Simulation summary

[DFT-HSE06] Th3P4 [I-43d]: average volume per atom = 23 Å3/atom; vs experiment: volume = 22.85 Å³/atom (diffraction)
[DFT-r2SCAN] BaAgSb [P63/mmc]: average volume per atom = 32 Å3/atom; vs experiment: volume = 30.99 Å³/atom (diffraction)
[DFT-r2SCAN] KZn13 [Fm-3c]: average volume per atom = 16 Å3/atom; vs experiment: volume = 16.94 Å³/atom (diffraction)
[r²SCAN+rVV10] Ca4PbTe5 [R-3m]: average volume per atom = 33 Å3/atom
[r²SCAN+rVV10] In3MoS2 [P-6m2]: average volume per atom = 22 Å3/atom
[r²SCAN+rVV10] Hf3BSe2 [P63/mmc]: average volume per atom = 18 Å3/atom
[DFT-r2SCAN] GeO2 [C2/c]: average volume per atom = 13 Å3/atom; vs experiment: GeO2 (P42/mnm): volume = 9.26 Å³/atom (diffraction)
[r²SCAN+U] Cr3O5 [C2/c]: average volume per atom = 10 Å3/atom
[HSEsol] Sn3GeS4 [R3]: average volume per atom = 23 Å3/atom
[DFT-r2SCAN] MgBeBN [P-3m1]: average volume per atom = 8 Å3/atom
[DFT-r2SCAN] Au3Ge2Si3P6 [I-43m]: average volume per atom = 19 Å3/atom
[r²SCAN+U] Mo2Si2O7 [P-31m]: average volume per atom = 13 Å3/atom
[DFT-r2SCAN] SnGeSe2 [R3m]: average volume per atom = 28 Å3/atom
[DFT-r2SCAN] Zn3AlSbTe3 [Pmn21]: average volume per atom = 29 Å3/atom
[DFT-r2SCAN] NH4AlGeO4 [Cc]: average volume per atom = 10 Å3/atom
[DFT-r2SCAN] GeSi2N4 [Cc]: average volume per atom = 11 Å3/atom
[DFT-r2SCAN] W4NiP5 [P63/mmc]: average volume per atom = 14 Å3/atom
[r²SCAN+rVV10] MgGe3Te4 [Cm]: average volume per atom = 27 Å3/atom
[r²SCAN+rVV10] ThCr2Si2-type SrPd2Sb2: average volume per atom = 23 Å3/atom
[DFT-r2SCAN] FeBe2Al4 [Cmmm]: average volume per atom = 13 Å3/atom
[DFT-r2SCAN] YHg2 [P6/mmm]: average volume per atom = 24 Å3/atom; vs experiment: volume = 23.23 Å³/atom (diffraction)
[DFT-r2SCAN] AgBe3AlO5 [R3m]: average volume per atom = 8 Å3/atom
[DFT-r2SCAN] InNb2O6 [C2/m]: average volume per atom = 14 Å3/atom
[r²SCAN+U] KMn2FeO6 [Cmcm]: average volume per atom = 14 Å3/atom
[DFT-r2SCAN] Li2LuScCO2 [P21/m]: average volume per atom = 11 Å3/atom
[DFT-r2SCAN] Pa2BeB10 [P4/mmm]: average volume per atom = 10 Å3/atom
[DFT-HSE06] LiTaSe2 [R-3m]: average volume per atom = 18 Å3/atom
[r²SCAN+U] La2Cu2O5 [P-1]: average volume per atom = 13 Å3/atom; vs experiment: La2Cu2O5 (Pbam): volume = 12.44 Å³/atom (10 K, diffraction)
[DFT-r2SCAN] KTiSiO4F [Pna21]: average volume per atom = 14 Å3/atom
[r²SCAN+rVV10] KGaTe2 [I4/mcm]: average volume per atom = 32 Å3/atom
[r²SCAN+rVV10] Na2PdH4 [Cmce]: average volume per atom = 11 Å3/atom
[HSE06+D3] BHF2 [Cmcm]: average volume per atom = 15 Å3/atom